Task: estimate the PET-OMAD-S (machine-learned potential) result for ZrSn3Te8 (space group R-3m).
Answer: heat of formation -0.26 eV atom⁻¹

Task: estimate the DFT (r2SCAN) result for Y<sub>3</sub>TlP<sub>4</sub> (space group Pm-3m).
Answer: ν<sub>H</sub> 0.271, polycrystalline P-wave velocity 5.202 km/s, v<sub>t</sub> (polycrystal) 2.916 km/s and Θ<sub>D</sub> (elastic) 339.0 K

Task: estimate the DFT (PBEsol) result for ZrTaSi<sub>4</sub> (space group F222) (+2% uniaxial strain along [001]).
Answer: distance from Zr to its farthest first-shell neighbor 3.305 Å and strain averaged over the two transverse directions -0.397 %

Q: What does MACE-MPA-0 (machine-learned potential) give for PbGeSi14 (space group P-42m)?
A: The lowest q = 0 optical phonon frequency ν<sub>opt</sub> (minus sign if imaginary) is 65.46 cm-1.

Q: What does revTPSS give for Pb2FeTaO6 (space group Fm-3m) (no spin)?
A: The calculated band gap is 0.00 eV.

Q: What does PBE+D3(BJ) give for AlN (space group P63/mmc) (started as NiAs type) (remark: doubtful: it includes the strain energy of another functional's geometry)?
A: The total energy with respect to the P63/mmc structure is 166.2 meV per atom.

Q: What does PBE+D3(BJ) give for TiS<sub>2</sub> (space group P-3m1) (+0.75% uniaxial strain along [11-20])?
A: The a-axis length is 3.359 Å, the length of lattice vector c is 5.506 Å, the mass density is 3.441 g/cm³, the average nearest-neighbor distance is 2.407 Å, the shortest S–neighbor distance in the first coordination shell is 2.407 Å and the distance from S to its farthest first-shell neighbor is 2.413 Å.
Experimentally, unstrained TiS2 (CdI2 type, P-3m1) has a = 3.412 Å. Experimentally, unstrained TiS2 (P-3m1) has a density of 3.21 g/cm³ (polycrystal).

Q: What does DFT (PBEsol) give for B2 ZrCu (remark: doubtful)?
A: The net magnetization is 0.00 μB per atom.

Q: What does WC give for Cu<sub>2</sub>ScAlO<sub>4</sub> (space group P-3m1)?
A: The calculated band gap is 1.64 eV.

Task: estimate the GFN1-xTB (tight binding) result for NbW<sub>3</sub>S<sub>4</sub>Se<sub>4</sub> (space group P3m1).
Answer: volume per atom 17.7 Å³/atom

Task: estimate the DFT (LDA) result for rhombohedral BaTiO3 (space group R3m) (-1.2% biaxial strain in the (0001) plane).
Answer: directionally averaged hole effective mass (harmonic mean) 1.094 m_e, E(ε) − E(0) 4.640 meV per atom and average in-plane stress (tensile positive) -4.812 GPa

Task: estimate the DFT (PBE) result for SnGe<sub>3</sub>O<sub>8</sub> (space group C2/m) (-1% biaxial strain in the (001) plane).
Answer: volume per atom 10.3 Å³/atom

Q: What does DFT (r2SCAN) give for RuNi (space group P4/mmm) (+3% uniaxial strain along [100])?
A: The DOS near E<sub>F</sub> (about ±0.2 eV) is 1.222 states/eV per atom, the Fermi velocity averaged over the Fermi surface is 4.163 10⁵ m/s, the E(ε) − E(0) is 7.590 meV per atom and the tension-positive uniaxial stress is 6.335 GPa.

Task: estimate the WC result for V<sub>2</sub>O<sub>5</sub> (space group Cm).
Answer: conduction-band effective mass 3.73 m_e

Q: What does HSEsol give for LaBiAl<sub>2</sub>O<sub>6</sub> (space group P4<sub>2</sub>/mcm) (at 4 GPa) (remark: doubtful: the step to a band edge, which was taken from another method's bands, may not hold here)?
A: The calculated direct gap E<sub>g</sub>,dir is 4.331 eV.

Q: What does DFT (PBEsol) give for Sn<sub>6</sub>S<sub>5</sub>Se (space group Amm2) (at 0.5 GPa)?
A: The a-axis length is 12.18 Å, the b is 4.054 Å, the length of lattice vector c is 11.28 Å, the mass density is 5.673 g/cm³, the average nearest-neighbor distance is 2.612 Å and the shortest Se–neighbor distance in the first coordination shell is 2.726 Å.

Task: estimate the DFT (PBEsol) result for AlSc<sub>4</sub>InN<sub>6</sub> (space group C2/m).
Answer: conduction-band effective mass 0.40 m_e

Task: estimate the vdW-DF-cx result for rhombohedral RbGeI<sub>3</sub> (space group R3m) (-3% biaxial strain in the (10-10) plane).
Answer: average in-plane stress (tensile positive) -1.041 GPa

Q: What does DFT (LDA) give for SnSiO<sub>4</sub> (space group F-43m)?
A: The lowest q = 0 optical phonon frequency ν<sub>opt</sub> (minus sign if imaginary) is -140.6 cm-1.

Q: What does DFT (r2SCAN) give for Ir<sub>2</sub>P (space group Fm-3m)?
A: The DOS near E<sub>F</sub> (about ±0.2 eV) is 0.267 states/eV per atom and the Fermi velocity averaged over the Fermi surface is 10.99 10⁵ m/s.

Task: estimate the MACE-MPA-0 (machine-learned potential) result for H<sub>2</sub>CdGeO<sub>4</sub> (space group Pm).
Answer: volume per atom 9.4 Å³/atom

Q: What does BLYP give for Na<sub>4</sub>Br<sub>3</sub>Cl (space group Pm-3m) (at 0.5 GPa)?
A: The directionally averaged hole effective mass (harmonic mean) is 1.143 m_e.

Task: estimate the DFT (PBEsol) result for CsW3O9 (space group P6/mmm).
Answer: DOS near E<sub>F</sub> (about ±0.4 eV) 0.126 states/eV per atom

Task: estimate the SevenNet-0 (machine-learned potential) result for Ni<sub>8</sub>GeSi<sub>7</sub> (space group Pm).
Answer: lowest q = 0 optical phonon frequency ν<sub>opt</sub> (minus sign if imaginary) 72.77 cm-1

Task: estimate the DFT (PBE) result for In<sub>2</sub>PSb (space group P3m1) (remark: doubtful).
Answer: arithmetic mean of the Voigt and Reuss shear moduli 21.92 GPa, isotropic Young's modulus in the Voigt–Reuss–Hill (VRH) scheme 56.50 GPa, C<sub>11</sub> 74.43 GPa, C<sub>12</sub> 33.25 GPa, C<sub>13</sub> 23.27 GPa and C<sub>33</sub> 93.20 GPa

Task: estimate the DFT (r2SCAN) result for diamond-cubic Ge.
Answer: volume per atom 22.9 Å³/atom
Experimentally, Ge (Fd-3m) has a volume of 22.63 Å³/atom (diffraction).

Task: estimate the PET-OMat-S (machine-learned potential) result for wurtz-stannite MgCu<sub>2</sub>SiSe<sub>4</sub> (-4.5% uniaxial strain along [100]).
Answer: E(ε) − E(0) 9.563 meV per atom and tension-positive uniaxial stress -2.946 GPa

Q: What does WC give for Ruddlesden-Popper Sr<sub>2</sub>ZrO<sub>4</sub> (remark: doubtful: it includes the strain energy of another functional's geometry)?
A: The heat of formation is -3.41 eV atom⁻¹.

Task: estimate the DFT (PBEsol) result for BiF<sub>3</sub> (space group Pnma) (+2% biaxial strain in the (001) plane) (remark: doubtful).
Answer: average nearest-neighbor distance 2.330 Å, shortest Bi–neighbor distance in the first coordination shell 2.326 Å, distance from Bi to its farthest first-shell neighbor 2.615 Å and ε<sub>zz</sub> (z normal to the (001) plane) -1.514 %

Q: What does DFT (r2SCAN) give for a sheet of TaWMoS6 (+1.2% biaxial strain in its plane)?
A: The DOS near E<sub>F</sub> (about ±0.2 eV) is 0.246 states/eV per atom, the E(ε) − E(0) is 4.732 meV per atom and the average in-plane stress σ<sub>2D</sub> (+ tensile, − compressive) is 2.000 N/m.

Q: What does MACE-MPA-0+D3(BJ) (machine-learned potential) give for rhombohedral perovskite BiAlO<sub>3</sub>?
A: The volume per atom is 11.3 Å³/atom.

Q: What does DFT (PBE) give for GaSn (space group Imm2) (+2% biaxial strain in the (001) plane)?
A: The DOS near E<sub>F</sub> (about ±0.2 eV) is 0.504 states/eV per atom, the E(ε) − E(0) is 3.738 meV per atom and the average in-plane stress (tensile positive) is 1.232 GPa.